Calculated properties

LC-ωPBE gives Al2GaP3 in R3 a volume per atom of 20 Å³/atom.
HSE06 hybrid DFT gives Zr$_2$VN$_3$ in #38 a volume per atom of 11 Å³/atom.
r2SCAN meta-GGA gives TiV$_2$Rh$_9$ in #164 a volume per atom of 14 Å³/atom.
PET-OMAD-S (machine-learned potential) gives Sc$_3$In$_2$YN$_6$ in #164 a volume per atom of 12 Å³/atom.
DFT-LDA gives TaW$_2$Mo$_5$ in #139 a volume per atom of 15 Å³/atom.
DFT (PBEsol) predicts that MgHg$_5$S$_2$Te$_4$ in #156 has a volume per atom of 31 Å³/atom.
MACE-MPA-0+D3(BJ) (machine-learned potential) predicts that yttrium oxide bromide in #166 has a volume per atom of 21 Å³/atom.
r²SCAN+D4 predicts that delafossite CuAlO2 in R-3m has a volume per atom of 10 Å³/atom. In the lab, it shows a volume of 10.04 Å³/atom (diffraction).
DFT (PBEsol) gives Cd$_2$Sn$_2$As$_2$BiSb in #5 a volume per atom of 32 Å³/atom.
DFT (PBEsol) predicts that CdPt$_5$P in #123 has a volume per atom of 15 Å³/atom.
MACE-MPA-0+D3(BJ) (machine-learned potential) gives CaPbCdO2Cl2 in Cm a volume per atom of 21 Å³/atom.
optPBE-vdW predicts that Sb$_2$S$_2$Se in #166 (pressure: 1.5 GPa) has a volume per atom of 25 Å³/atom.
OFR2 predicts that W$_2$NiAl$_3$ in #166 (-1.5% [0001] uniaxial strain) has a volume per atom of 13 Å³/atom.
N12 predicts that In$_2$AlN$_3$ in #156 has a volume per atom of 14 Å³/atom.
r2SCAN meta-GGA gives La$_2$SbTe in #166 a volume per atom of 35 Å³/atom.
PET-OMat-S (machine-learned potential) gives A15 Ti$_3$Ir in #223 a volume per atom of 16 Å³/atom. Experimentally, it has a volume of 15.71 Å³/atom (diffraction).